crystal, space group, case, theory, remark, result, lab value
tetragonal CoPdRh6, "P4/mmm, tetragonal", -, HSE06 hybrid DFT, -, net spin moment 0.37 μ_B/atom, -
AgInGeSe4, I-4, -, r2SCAN meta-GGA, -, formation energy from the elements -0.45 eV/atom, -
monoclinic AgAuO4Sr2, "C2/m, monoclinic", -, r2SCAN meta-GGA, -, formation energy from the elements -1.73 eV/atom, -
Mo3Ir2Ni, P-6m2, -, DFT (PBEsol), -, softest optical mode frequency at q = 0 (negative if unstable) 63.70 cm^-1, -
tetragonal O3SnSr, -, -, AM05, -, electron effective mass 0.29 m_0, -
AgCo4, I4/m, -, DFT-LDA, -, net spin moment 1.31 μ_B/atom, -
orthorhombic O3PbZn2, "Immm, orthorhombic", -, DFT-LDA, -, orientationally averaged effective hole mass (harmonic average) 0.744 m_0; shear modulus (VRH average) 60.43 GPa; modulus of elasticity (Hill average) 160.6 GPa; polycrystalline Poisson's ratio ν (Hill average) 0.329; longitudinal acoustic velocity (polycrystalline average) 5.173 km s⁻¹, -
orthorhombic CoFeNi2, "Pmm2, orthorhombic", -, MACE-MPA-0 (machine-learned potential), without LO-TO splitting, top zone-centre optical mode 255 cm^-1, -
Ag5In3, C2/m, -, HSE06 hybrid DFT, -, calculated VBM–CBM gap 0.00 eV, -
tetragonal Pb4S3Se2Sn, "I4/mmm, tetragonal", -, MGGAC, -, orientationally averaged effective hole mass (harmonic average) 0.141 m_0, -
tetragonal Fe2InZr, "P4/mmm, tetragonal", -, DFT (PBEsol), -, orbital moment of the most magnetic element 0.027 μB, -
orthorhombic ordered Zr0.5Ti0.5O2, "Pmmm, orthorhombic", -2.4% uniaxial strain parallel to [010], r2SCAN meta-GGA, -, calculated VBM–CBM gap 2.29 eV, "unstrained Zr0.5Ti0.5O2 (alloy, Pbcn): band gap = 3.65 eV (diffuse reflectance at room temperature)"